zirconium chloride (Zr2Cl3) (No. 164)
functional: r2SCAN+rVV10
energy of formation: -1.86 eV per atom

BeGa2GeN4 (No. 121)
functional: r²SCAN
energy of formation: -0.68 eV per atom

RbAuZn (P-3m1)
functional: r²SCAN
energy of formation: -0.24 eV per atom

Y3SbO3 (No. 62)
functional: r²SCAN
energy of formation: -3.12 eV per atom

BeSi3B21As3 (No. 1)
functional: r2SCAN+rVV10
energy of formation: -0.11 eV per atom

Rb4LiSn8TeI3Br8Cl8 (P1)
functional: HSEsol
energy of formation: -1.13 eV per atom

indium(III) bromide (No. 147)
functional: r²SCAN
energy of formation: -0.99 eV per atom
observed: InBr3 (C2/m): formation enthalpy -428.8 kJ/mol (at 298 K)

Sn3SbTe2 (No. 71)
functional: r2SCAN+rVV10
energy of formation: -0.17 eV per atom